DFT results

## tetragonal ordered Na0.5K0.5Cl in P4/mmm, No. 123, neutral chlorine vacancy (V_Cl) (next to 4 K and 2 Na), 32-atom cell
r2SCAN results
net spin magnetic moment per cell: 1.004 μ_B
highest spin moment of any atom: 0.013 μ_B

## orthorhombic Ta2NbGe6 in C222, No. 21
PBE results
avg. distance from Nb to its 10 NNs: 2.809 Å

## cubic Ti4Co7Ge6 in Im-3m, No. 229
PBEsol results
cell parameter a: 7.560 Å

## cubic PbGe in F-43m, No. 216, (110) slab, 4.6 Å film
PBE results
IP: 4.32 eV

## tetragonal EuAl4 in I4/mmm, No. 139
LDA results
net magnetization: 1.39 μ_B/atom
experiment: saturation moment per atom = 1.36 μB (tetragonal BaAl4-type, single crystal, in a saturating field, 2 K, magnetisation versus field)

## cubic LaFe4P12 in Im-3, No. 204, aluminum at the iron position (Al_Fe), 25% Al
PBEsol results
DOS near E_F (about ±0.4 eV): 0.174 states/eV per atom

## tetragonal TlSe in I4/mcm, No. 140, (101) slab, 7.8 Å film
LDA results
remark: doubtful: the cells may differ in a second way, such as a distortion that only some of them made, so their differences needn't come from the stated change
calculated E_gap: 0.49 eV
experiment: bulk TlSe (I4/mcm): band gap = 0.74 eV (298 K)

## orthorhombic SnSe in Pnma, No. 62
rev-vdW-DF2 results
cell parameter a: 11.72 Å
unit-cell parameter b: 4.208 Å
cell length c: 4.440 Å
crystallographic density D_x: 5.997 g/cm³
nearest-neighbor distance averaged over all atoms: 2.777 Å
mean layer spacing: 5.860 Å
experiment: a = 11.48, b = 4.15, c = 4.43 Å (orthorhombic Pnma layered, ceramic, 300 K, Pnma setting, XRD, on the paper's own axes), density = 6.17 g/cm³ (273 K)